Calculated properties

| crystal | symmetry | case | theory | remark | result | observed |
|---|---|---|---|---|---|---|
| SiCO4 | No. 125 | - | DFT (LDA) | - | theoretical band gap 1.1 eV | - |
| In2Ga2PSb3 | No. 38 | - | DFT-PBE | - | volume 31 Å³/atom | - |
| YAlO3 | R32 | - | DFT (LDA) | - | theoretical band gap 4.0 eV | - |
| Cs2SbNbO6 | No. 123 | - | DFT-PBE | - | lowest optical phonon at the zone centre (negative if imaginary) -366.4 cm⁻¹ | - |
| Ru4Mo3 | No. 166 | - | PET-OMat-S (machine-learned potential) | without LO-TO splitting | top optical phonon 220 cm-1 | - |
| PtCu2Al2 | No. 160 | - | PET-OMat-S (machine-learned potential) | without LO-TO splitting | top optical phonon 321 cm-1 | - |
| ordered Hf0.25Zr0.75O2 | No. 25 | under +2.25% shear between [100] and [010] | SevenNet-0 (machine-learned potential) | - | energy relative to the unstrained cell 2.644 meV/atom; shear stress 3.240 GPa | - |
| AlGaO3 | No. 161 | - | DFT-PBEsol | - | energy of formation -2.5 eV/atom | - |
| Zn2SSe | P3m1 | - | HSE06@PBE | - | theoretical band gap 2.5 eV | - |
| IrNiSi2 | No. 25 | - | DFT-PBEsol | - | density of states within about 0.2 eV of the Fermi level 0.285 states/eV per atom; mean Fermi velocity 5.437 10⁵ m/s | - |
| YSc3AlN5 | No. 44 | - | DFT-r2SCAN | - | volume 12 Å³/atom | - |
| Heusler MnRh2Ge | - | - | DFT-PBE | - | net moment 1.2 μB/atom | net moment 1.16 μB/atom |
| ZnSiN2 | P3m1 | +2.4% biaxial strain in the (0001) plane | B3LYP | - | theoretical smallest direct gap 2.075 eV | - |
| AgFeSi2O6 | C2/c | - | PBE+U | - | lattice constant a 9.887 Å; lattice constant b 9.046 Å; lattice constant c 5.405 Å; β of the conventional cell 107.4 ° | - |
| Rb3TaNb2O9 | No. 8 | - | DFT (LDA) | - | theoretical band gap 2.2 eV | - |
| ferroelectric LiNbO3 | No. 161 | - | DFT-PBE | - | energy of formation -2.6 eV/atom | formation enthalpy -1338 kJ/mol, or -2.774 eV/atom |
| Ti3V2S2Se8 | No. 156 | - | PBE+D3(BJ) | - | density 5.404 g/cm³; mean distance to the nearest neighbour 2.481 Å; lattice constant a 3.395 Å; lattice constant c 28.98 Å; mean distance from the Ti site to its 6 nearest neighbours 2.508 Å | - |
| LuAgV4O12 | No. 2 | +1% biaxial strain in (001), no Poisson relaxation | DFT-PBEsol | doubtful | hole mass (harmonic mean over directions) 9.233 m_e | - |
| cubic perovskite BaMoO3 | - | external pressure of 20 GPa | DFT-PBE | - | lattice constant a 3.938 Å; density 7.649 g/cm³; mean distance to the nearest neighbour 2.132 Å; shortest distance from Mo to its first shell of neighbours 1.969 Å; longest distance from Mo to its first shell of neighbours 1.969 Å; change in volume -8.758 % | BaMoO3 (cubic perovskite, Pm-3m) at ambient pressure: a = 4.04 Å, density 7.08 g/cm³ (theoretical density) |
| KLaHf2O6 | No. 38 | - | DFT-PBEsol | - | mean electron mass 0.62 m_e | - |
| InAlO3 | No. 161 | - | SevenNet-0 (machine-learned potential) | - | volume 11 Å³/atom | - |
| Cd2SeTe | R3m | +2% biaxial strain in the (0001) plane, other dimensions held | PBE+D3(BJ) | - | energy relative to the unstrained cell 7.603 meV/atom; mean in-plane stress, positive in tension 1.817 GPa | - |
| MgZnHfSnO6 | No. 146 | uniaxial strain ∥ [0001]: +2.4% | DFT-r2SCAN | - | volume 11 Å³/atom | - |
| monoclinic LiBO2 | - | external pressure of 6 GPa | DFT-PBEsol | without LO-TO splitting | top optical phonon 1469 cm-1 | - |